{"formula": "KSnH", "sg": "No. 11", "xc": "hybrid DFT (HSE06)", "average volume per atom [Å³/atom]": 28.0}
{"formula": "NaMgBi", "sg": "No. 166", "xc": "DFT (r2SCAN)", "directionally averaged lattice thermal conductivity κL at 300 K [W/(m K)]": 3.662, "lattice thermal conductivity perpendicular to the c axis at 300 K [W/(m K)]": 4.197, "c-axis component of the lattice thermal conductivity tensor at 300 K [W/(m K)]": 2.591, "lattice thermal conductivity (κxx + κyy + κzz)/3 at 300 K with one isotope per element [W/(m K)]": 3.675}
{"formula": "InGa3P3Sb", "sg": "No. 6", "xc": "hybrid DFT (HSE06)", "calculated smallest valence-to-conduction band gap at the same k-point [eV]": 0.561}
{"formula": "BaAgAuSe2", "sg": "No. 67", "xc": "r2SCAN+SOC", "electron effective mass m* [mₑ]": 0.33}
{"formula": "TiNb2Cr", "sg": "No. 123", "xc": "MACE-MPA-0 (machine-learned potential)", "remark": "doubtful: the cell is unstable against strain in DFT", "bulk elastic modulus [GPa]": 152}
{"formula": "Ba3Ti2O7", "sg": "Fmm2", "case": "at 5 GPa", "xc": "TASK", "calculated VBM–CBM gap [eV]": 2.76}
{"formula": "WSnS2Se2", "sg": "No. 164", "xc": "vdW-DF2", "formation energy from the elements [eV/atom]": -0.33}
{"formula": "thallium hexafluoroantimonate", "sg": "No. 166", "case": "+1.5% shear, axes [1-100] and [11-20]", "xc": "DFT (PBEsol)", "remark": "without LO-TO splitting", "maximum zone-center phonon frequency (no LO-TO splitting) [cm-1]": 604}
{"formula": "Sc3SiTe2", "sg": "Immm", "xc": "hybrid DFT (HSE06)", "calculated VBM–CBM gap [eV]": 0.00}
{"formula": "Cs2PtF4Cl2", "sg": "No. 139", "case": "under uniaxial strain of +2% in the [001] direction", "xc": "MN12-SX", "calculated VBM–CBM gap [eV]": 3.88}
{"formula": "Na2InGaH4", "sg": "Amm2", "xc": "hybrid DFT (HSE06)", "calculated smallest valence-to-conduction band gap at the same k-point [eV]": 1.550}
{"formula": "CrAu2", "sg": "No. 194", "xc": "hybrid DFT (HSE06)", "remark": "not the ground state; without LO-TO splitting", "maximum zone-center phonon frequency (no LO-TO splitting) [cm-1]": 215}
{"formula": "ordered Ge0.5Si1.5C3", "sg": "No. 8", "case": "under an applied pressure of 15 GPa", "xc": "r2SCAN+SOC", "density of states within about 0.2 eV of the Fermi energy [states/eV per atom]": 0.137}
{"formula": "Ba4SrTe5", "sg": "I4/mmm", "xc": "DFT (PBEsol)", "mh* (harmonic average over directions) [mₑ]": 0.361, "G_Hill [GPa]": 18.37, "E_VRH [GPa]": 46.42, "C11 [GPa]": 55.91, "C12 [GPa]": 32.76}
{"formula": "SrCuO2", "sg": "Cmcm", "xc": "PET-OMat-S (machine-learned potential)", "average volume per atom [Å³/atom]": 14.7}
{"formula": "NiIn2", "sg": "Fm-3m", "case": "+2% biaxial strain in the (001) plane", "xc": "DFT (r2SCAN)", "remark": "without LO-TO splitting", "maximum zone-center phonon frequency (no LO-TO splitting) [cm-1]": 168}
{"formula": "CoPdNi4", "sg": "P3m1", "case": "+2.4% uniaxial strain along [11-20], other dimensions held", "xc": "PET-OMat-S (machine-learned potential)", "minimum optical phonon frequency ω_min at the Γ point (imaginary modes negative) [cm-1]": 62.24}
{"formula": "γ-CsPbI3", "sg": "Pnma", "case": "+1% biaxial strain in the (001) plane", "xc": "DD-RSH-CAM", "calculated smallest valence-to-conduction band gap at the same k-point [eV]": 3.877}
{"formula": "lutetium orthophosphate", "sg": "No. 125", "measured": "LuPO4 (I41/amd): formation enthalpy -1956 kJ/mol (powder, 298.15 K, oxide-melt solution calorimetry)", "xc": "DFT (r2SCAN)", "formation energy from the elements [eV/atom]": -3.11}
{"formula": "CdIn2S2Se2", "sg": "No. 5", "xc": "mTASK", "mh* (harmonic average over directions) [mₑ]": 0.531}
{"formula": "sulphur", "sg": "No. 154", "case": "under uniaxial strain of +1.5% in the [0001] direction", "measured": "unstrained S (Fddd): volume 25.32 Å³/atom (diffraction)", "xc": "PET-OMat-S+D3(BJ) (machine-learned potential)", "average volume per atom [Å³/atom]": 23.7}
{"formula": "CoPdNi2", "sg": "R3m", "case": "+2.4% biaxial strain in the (0001) plane", "xc": "PET-OMat-S (machine-learned potential)", "average volume per atom [Å³/atom]": 12.5}
{"formula": "Rb3ClI2", "sg": "No. 164", "xc": "r2SCANh", "calculated smallest valence-to-conduction band gap at the same k-point [eV]": 4.904}
{"formula": "TiRuW2N4", "sg": "No. 25", "xc": "DFT-LDA", "calculated VBM–CBM gap [eV]": 0.00}